DFT results

| Compound | Symmetry | Functional | Volume [Å³/atom] | observed |
|---|---|---|---|---|
| Hf2Au | No. 139 | PET-OMat-S (machine-learned potential) | 20.6 | volume 20.19 Å³/atom (diffraction) |
| CdZn2SSe2 | Cm | DFT-LDA | 22.4 | - |
| cubic BAs | - | GGA-PBEsol | 13.7 | volume 13.63 Å³/atom (diffraction) |
| Ti2Ni2In | P42/mnm | GGA-PBEsol | 14.5 | - |
| GaAl3O6 | Pm | MACE-MPA-0 (machine-learned potential) | 9.7 | - |
| 1T-LiTiS2 | P-3m1 | PET-OMat-S (machine-learned potential) | 15.9 | volume 16.03 Å³/atom (diffraction) |
| brucite-type H2CdO2 | - | PBE+D3(BJ) | 10.0 | H2CdO2 (Cm): volume 9.85 Å³/atom (diffraction) |
| ordered Mg0.5Cd0.5Te | No. 156 | PET-OMat-S (machine-learned potential) | 35.4 | - |
| Li | No. 166 | PET-MAD-S 1.6 (machine-learned potential) | 21.4 | Li (Im-3m): volume 21.05 Å³/atom (20 K, diffraction) |
| W2MoSi6 | No. 21 | r²SCAN | 13.3 | - |
| SmPd2Ga2 | I4/mmm | DFT-LDA | 17.8 | volume 18.52 Å³/atom (298 K, diffraction) |
| In | No. 229 | r2SCAN+D4 | 26.2 | In (I4/mmm): volume 26.02 Å³/atom (diffraction) |
| ordered CdSe0.2Te0.8 | No. 8 | PET-OMAD-S (machine-learned potential) | 33.0 | - |
| TaVNbTe6 | No. 8 | GGA-PBEsol | 24.9 | - |
| In2TaVO8 | No. 38 | revPBE | 15.1 | - |
| LaB5C | No. 99 | PET-MAD-S 1.6 (machine-learned potential) | 9.9 | - |
| 4H(b)-TaSe2 | - | PBE+D3(BJ) | 20.9 | volume 21.75 Å³/atom (diffraction) |
| RuCuAl2 | No. 123 | PET-OMat-S (machine-learned potential) | 13.4 | - |
| SnPbSe2 | No. 123 | MACE-MPA-0 (machine-learned potential) | 29.0 | - |
| thortveitite-type Cd2As2O7 | - | PBE+D3 | 14.3 | volume 13.55 Å³/atom (293 K, diffraction) |
| CaAs2O6 | No. 162 | r²SCAN | 11.5 | - |
| C16 Zr2Ni | - | r²SCAN | 18.3 | volume 18.32 Å³/atom (diffraction) |
| ordered Hf0.75Ti0.25Se2 | No. 12 | PET-MAD-S 1.6+D3(BJ) (machine-learned potential) | 24.2 | - |
| InGa2P2Sb | No. 119 | MACE-MPA-0 (machine-learned potential) | 25.7 | - |
| Pt4Ag | No. 2 | PET-OMat-S (machine-learned potential) | 15.9 | - |
| Ge2Sb2Se2Te3 | No. 8 | GGA-PBE | 30.8 | - |
| BiCl3 | No. 221 | r²SCAN | 39.2 | BiCl3 (Pna21): volume 27.58 Å³/atom (diffraction) |
| Ge2BiSbSe5 | No. 8 | GGA-PBEsol | 26.2 | - |
| NaBiSSe | No. 160 | GGA-PBE | 26.0 | - |
| ordered Sr0.75Ca0.25 | No. 194 | PET-OMAD-S (machine-learned potential) | 49.0 | - |
| Ga5AlSb6 | No. 8 | PET-MAD-S 1.6 (machine-learned potential) | 29.0 | - |
| CaMgF4 | P4/mmm | PET-OMAD-S (machine-learned potential) | 11.6 | - |